Calculated properties

Task: estimate the LDA result for Br substituting for Cl in CrFCl$_{2}$ (Immm, orthorhombic) (substitution level 1/16).
Answer: net μ$_{spin}$ per cell 0.000 Bohr magnetons and maximum local spin moment 2.986 Bohr magnetons

Q: What does LDA give for the (001) surface of Ta2Nb2Ru (I4/mmm) (16.3 Å film)?
A: The WF is 4.28 eV.

Q: What does r2SCAN+rVV10 give for a (11-20) slab of lead ruthenium oxide (PbRu$_{2}$O$_{6}$) (P-31m, trigonal) (film 10.5 angstroms in thickness)?
A: The specific surface energy is 0.91 J m⁻².

Task: estimate the HSEsol result for a Fe$_{6}$SiGe$_{2}$(10-10) slab (P-62m, hexagonal) (film 11.2 angstroms in thickness) (remark: doubtful: it includes the strain energy of another functional's geometry).
Answer: specific surface energy 1.54 J m⁻²

Task: estimate the HSE06 result for neutral Cu at an interstitial site in barium strontium gallium oxide (BaSrGa$_{4}$O$_{8}$) (P-31m, trigonal) (42-atom supercell).
Answer: calculated max. energy gap near E$_{F}$ 3.183 eV and calculated E$_{LUMO}$ − E$_{HOMO}$ 0.000 eV

Task: estimate the LDA result for an intermetallic Pt$_{3}$Pd(0001) slab (P6$_{3}$/mmc, hexagonal) (film 9.3 angstroms in thickness) (remark: doubtful: it includes the strain energy of another functional's geometry).
Answer: specific surface energy 1.79 J m⁻²

Task: estimate the AM05 result for In substituting for Mg in intermetallic BaMgPdZn (R3m, rhombohedral) (substitution level 1/8) (remark: doubtful: it includes the strain energy of another functional's geometry).
Answer: energy of substitution -0.27 eV

Task: estimate the r2SCAN result for intermetallic Mg$_{6}$AuBi$_{2}$ (P-62m, hexagonal).
Answer: electronic density of states near the Fermi level (within about 0.2 eV) 0.167 states/eV per atom

Task: estimate the PBEsol result for a thin (0001)-oriented layer of intermetallic Ir$_{3}$Rh (thickness ≈ 11 Å, Co substituted for the outermost Ir).
Answer: ⟨d$_{NN}$⟩ 2.569 Å, thickness between the outermost atoms 8.601 Å and nearest-neighbour distance from a substitution site to the rest of the slab 2.515 Å

Task: estimate the r2SCAN result for UFe4Al8 (C2/m).
Answer: electronic density of states near the Fermi level (within about 0.4 eV) 0.608 states/eV per atom, spin polarization P close to the Fermi level -12.33 % and maximum local spin moment 1.940 Bohr magnetons
In experiments on UFe4Al8 (I4/mmm), the ordered moment is 1.08 μB (single crystal, for Fe, 4.2 K, single-crystal neutron diffraction).

Q: What does r2SCAN give for Fe substituting for Co (site 6 of 7) in intermetallic Ru$_{2}$Co$_{7}$Cu$_{7}$ (P3m1, trigonal) (Fe doping level: 14.3%)?
A: The length of lattice vector a is 2.551 Å, the c is 33.15 Å, the mean distance between the dopant and its 12 nearest neighbours is 2.564 Å and the change in average atomic volume is 0.583 %.

Task: estimate the LDA result for a neutral La vacancy in lanthanum aluminum silicide (LaAl$_{2}$Si$_{2}$) (I4/mmm, tetragonal) (45-atom supercell, referenced to the pure elements) (remark: doubtful: it includes the strain energy of another functional's geometry).
Answer: E$_{form}$ 3.10 eV

Task: estimate the r2SCAN result for an intermetallic FeRh$_{2}$Al$_{3}$(101) slab (P4/mmm, tetragonal) (film 8.3 angstroms in thickness).
Answer: electronic density of states near the Fermi level (within about 0.2 eV) 0.388 states/eV per atom, spin polarization P close to the Fermi level -30.15 % and maximum local spin moment 2.290 Bohr magnetons

Task: estimate the SOGGA result for Mn substituting for Co in intermetallic CoAgAl$_{2}$ (I-4m2, tetragonal) (substitution level 1/9).
Answer: electronic density of states near the Fermi level (within about 0.4 eV) 0.480 states/eV per atom, spin polarization P close to the Fermi level -12.84 %, net μ$_{spin}$ per cell 2.675 Bohr magnetons and maximum local spin moment 2.579 Bohr magnetons

Task: estimate the vdW-DF result for a Zr$_{2}$BN(100) slab (Cmcm, orthorhombic) (film 8.3 angstroms in thickness).
Answer: calculated E$_{gap}$ 0.00 eV

Q: What does rVV10 give for a sheet of Hf2STe3 (C2/m) (2 layers)?
A: The electronic density of states near the Fermi level (within about 0.2 eV) is 0.202 states/eV per atom.

Q: What does MGGAC give for Sc$_{4}$CNSeS (P2/m, monoclinic)?
A: The electronic density of states near the Fermi level (within about 0.4 eV) is 0.265 states/eV per atom.

Q: What does r2SCAN+D3(BJ)-ATM give for a neutral Ga vacancy (next to 2 As and 2 P) in In2Ga3PAs4 (Cm) (30-atom cell, from the pure elements) (remark: doubtful)?
A: The E$_{form}$ is 3.97 eV.

Q: What does PBEsol give for In substituting for Si (next to 4 Ni) in vanadium nickel silicide (VNiSi) (P3m1, trigonal) (substitution level 1/12)?
A: The energy of substitution is 1.50 eV.

Q: What does r2SCAN give for La substituting for Sr in SrCa2Cu2 (P4/mbm) (1 in 6)?
A: The length of lattice vector a is 7.841 Å, the c is 4.498 Å, the mean distance between the dopant and its 4 nearest neighbours is 3.095 Å and the change in average atomic volume is -1.114 %.

Q: What does r2SCAN+SOC give for the (100) surface of MgPd2 (Pnma) (10.9 Å film) (remark: doubtful: it includes the strain energy of another functional's geometry)?
A: The specific surface energy is 1.52 J m⁻².

Q: What does r2SCAN+rVV10 give for the (11-20) surface of CoAg2Al2 (R3m) (8.4 Å film)?
A: The WF is 4.40 eV.

Q: What does r2SCAN give for a neutral Pd antisite on the Ti site in titanium palladium silicide (Ti$_{2}$PdSi$_{2}$) (P4/mbm, tetragonal) (30-atom supercell)?
A: The mean radial displacement of the defect's first coordination shell (positive outward) is -0.003 Å and the largest host-atom relaxation distance is 0.081 Å.

Q: What does PBEsol give for the (110) surface of Hf2C (Fd-3m) (8.1 Å film)?
A: The electronic density of states near the Fermi level (within about 0.2 eV) is 0.916 states/eV per atom.